Simulation summary

Ga2Ni2S4BrCl3, isolated sheet; DFT-HSE06 (remark: doubtful: a missing or small moment may come from starting with too little spin, or none); net magnetization 0.0 μB per atom
tetragonal Ba2FeTaO6 (barium iron tantalate) in P4/mmm; MS2 (remark: not the ground state); net magnetization 0.4 μB per atom
CrSiTe3 in R-3; vdW-DF-cx; net magnetization 0.6 μB per atom [lab value: saturation moment per atom = 0.6 μB (layered van der Waals honeycomb, single crystal, 2 K, isothermal magnetization)]
vanadium dioxide(R), (001)-oriented surface, 5.6 Å thick layer; PBE+U; net magnetization 0.3 μB per atom
cubic ReMnHg2O6 in Fm-3m; optB88-vdW (remark: not the ground state); net magnetization 0.4 μB per atom
Fe, (111) film, about 8 Å thick, with Ag for the outermost Fe; PW91; net magnetization 2.0 μB per atom
L12 GaFe3 (111), 6.2 Å thick layer; DFT-PBEsol; net magnetization 1.7 μB per atom
tetragonal Mn2BaP2 (101) in I4/mmm, 10.9 Å thick layer; DFT-PBE; net magnetization 0.8 μB per atom
trigonal VAsBr in P3m1; HSEsol; net magnetization 0.3 μB per atom
orthorhombic AlCu2Co2 in Imm2; DFT (LDA); net magnetization 0.5 μB per atom
orthorhombic Mn4V3TiB4 in Amm2; DFT-PBEsol; net magnetization 0.1 μB per atom
L10 PtNi (110) in P4/mmm, 9.5 Å thick layer; DFT-PBEsol; net magnetization 0.6 μB per atom
Au3Pd, (111)-oriented slab, thickness ~9 Å, Fe replacing the outermost Au atoms; LDA (VWN); net magnetization 1.2 μB per atom
monoclinic CrF2 (chromium(II) fluoride) in P21/c; RPBE; net magnetization 1.3 μB per atom
cubic FeV (110) in Pm-3m, 12.0 Å thick layer; r²SCAN+rVV10 (remark: doubtful); net magnetization 0.3 μB per atom
FeNiSi in Cmcm; DFT-PBEsol (remark: not the ground state); net magnetization 0.6 μB per atom
α-molybdenum trichloride in C2/m; DFT (LDA); net magnetization 0.1 μB per atom
monoclinic Ni4Co (001) in C2/m, 10.5 Å thick layer; DFT-PBEsol; net magnetization 0.9 μB per atom
Ni2Pt, (110)-oriented slab, roughly 8 Å in thickness, a {100} face of the cubic parent, outermost platinum substituted with iron; DFT-PBEsol; net magnetization 1.0 μB per atom
NiY, (001)-oriented slab, thickness ~11 Å, Cr replacing the outermost Ni atoms; PW91; net magnetization 0.5 μB per atom
cubic CoTi (110) in Pm-3m, 10.4 Å thick layer; DFT-PBEsol (remark: doubtful); net magnetization 0.0 μB per atom
FePt (iron platinum), (110)-oriented slab, thickness ~8 Å, Ni replacing the outermost Fe atoms; DFT-PBEsol; net magnetization 1.1 μB per atom
fcc nickel; DFT-PBEsol; net magnetization 0.7 μB per atom [lab value: saturation moment per atom = 0.6 μB (fcc)]
monoclinic SnVSe4 in P2/m, isolated sheet, 2 monolayers; DFT (LDA); net magnetization 0.1 μB per atom